Computed values

According to GGA-PBEsol, MoNb2ZrN4 in P2/m, monoclinic (under uniaxial strain of -0.8% in the [010] direction) has a longest distance from N to its first shell of neighbours of 2.272 Å and a mean transverse strain of 0.223 %.

According to r²SCAN, ZrRb4Se4 in P-43m, cubic has a computed band gap of 3.1 eV.

According to GGA-PBEsol, LiFeP in P4/nmm (+1.5% uniaxial strain along [110]) has a computed band gap of 0.0 eV.

According to GGA-PBEsol, Hf2SrBaO6 in Pmm2, orthorhombic has a mean electron effective mass of 0.46 m_e.

At the HSE03 level, indium(III) nitride (InN) shows a computed smallest direct gap of 0.505 eV. Experiment gives InN (P63mc) a band gap of 0.7 eV (wurtzite, 298 K, approximate).

At the HSE06@PBE level, rock-salt aluminum nitride shows a computed band gap of 5.8 eV. Experiment gives AlN (2H, P63mc) a band gap of 6.2 eV (300 K).

According to PBE+U, Hg6Gd3Ge5 in Pmmn, orthorhombic has a largest spin moment on one atom of 6.940 μB.

According to GGA-PBE, InAlN2 in P3m1 (at 3 GPa) (remark: without LO-TO splitting) has a highest zone-center phonon frequency of 710 cm-1.

At the HSE06@PBE level, magnesium dichloride (MgCl2) in P42/mnm, tetragonal shows a computed smallest direct gap of 5.949 eV. Measurements on MgCl2 (R-3m) find a band gap of 7.5 eV (estimated from Cl K X-ray emission and absorption spectra).

According to r²SCAN, Zr2NTe in Pmm2, orthorhombic ((100) biaxial strain, ε = -3%) has a density of states within about 0.2 eV of the Fermi level of 0.523 states/eV per atom.

According to TPSS, PbSn2Si in Pmm2, orthorhombic (remark: doubtful) has a density of states within about 0.2 eV of the Fermi level of 0.091 states/eV per atom.

At the MACE-MPA-0 (machine-learned potential) level, Nb3CO2 in P-3m1, trigonal shows a lowest optical phonon at the zone centre (negative if imaginary) of 68.48 cm⁻¹.